DFT results

MgSn$_3$N$_4$ (Pm$\bar{3}$m) by HSE06 hybrid DFT -> polycrystalline Poisson's ratio ν (Hill average) 0.269, speed of sound (longitudinal, polycrystalline) 6.467 km s⁻¹, polycrystalline transverse sound velocity 3.638 km s⁻¹, elastic Debye temperature θ$_D$ 517.5 K
Sn4H6Cl10Ge4 (P-1) by r²SCAN+D3(BJ) -> electron effective mass 0.88 mₑ
Pt$_3$Cu$_5$ (P4mm) by EAM (force field) -> shear modulus (VRH average) 49.42 GPa, E$_{Hill}$ 134.2 GPa, elastic tensor component C$_{11}$ 196.4 GPa, elastic tensor component C$_{12}$ 132.4 GPa, elastic tensor component C$_{13}$ 142.0 GPa, elastic tensor component C$_{33}$ 187.5 GPa
C9H6FeO8 (P-1), at 0.5 GPa by rVV10 -> mean atomic volume 11.0 Å³/atom [experiment: C9H6FeO8 (P-1) at ambient pressure: volume = 11.81 Å³/atom (100 K, diffraction)]
C$_{20}$H$_{18}$ (C2) by r²SCAN+D3(BJ) -> lattice parameter a 11.90 Å, b-axis length 4.469 Å, unit-cell edge length c 13.32 Å, ρ$_{calc}$ 1.295 g/cm^3, mean nearest-neighbour distance 1.117 Å, β angle of the conventional unit cell 110.7 ° [experiment: a = 12.057, b = 4.742, c = 13.08 Å (single crystal, 130 K, single-crystal X-ray diffraction, on the paper's own axes)]
CoNi$_5$S$_8$ (F$\bar{4}$3m) by PBEsol+DMFT -> largest long-lived d-shell local moment in the paramagnetic state 0.239 μB, largest unscreened (instantaneous) d-shell local moment 1.539 μB, effective mass enhancement 1.279
Sb$_4$MnSe$_8$ (R$\bar{3}$m), (0001)-plane biaxial strain: +2.4% by DFT (PBEsol) -> mean atomic volume 25.5 Å³/atom
Cu$_4$Zn$_2$SiGeS$_8$ (Amm2) by r2SCAN meta-GGA -> mean atomic volume 18.2 Å³/atom
Pd$_3$Pt$_2$Ni$_3$ (R3m), without spin polarization by DFT-LDA (remark: doubtful: it includes the strain energy of another functional's geometry) -> total energy minus that of the run with ferromagnetic starting moments 38.93 meV per Ni atom
SbTaO$_4$ (Cmc2$_1$) by r2SCAN meta-GGA -> electron effective mass 0.82 mₑ
SrTaO$_3$ (I4/mcm), [110] axis strained uniaxially by +1.5% by MS1 -> N(E) within ~0.2 eV of E$_F$ 0.238 states/eV per atom
Mn$_5$Os (Amm2) by MACE-MPA-0 (machine-learned potential) -> lowest Γ-point phonon frequency excluding acoustic modes (imaginary reported as negative) 97.04 cm^-1
zinc sulfide (P3m1), pressure: 4 GPa by HSE06 hybrid DFT -> volumetric strain -4.698 %
Ti2WAl2 (C2/m), at 10 GPa by HSEsol -> mean atomic volume 14.7 Å³/atom
TiTaIrRu5 (Pmm2) by DFT (PBEsol) -> lowest Γ-point phonon frequency excluding acoustic modes (imaginary reported as negative) 107.5 cm^-1
Ta$_6$NiAs$_2$ (P$\bar{6}$2m) by HSE06 hybrid DFT -> N(E) within ~0.2 eV of E$_F$ 0.588 states/eV per atom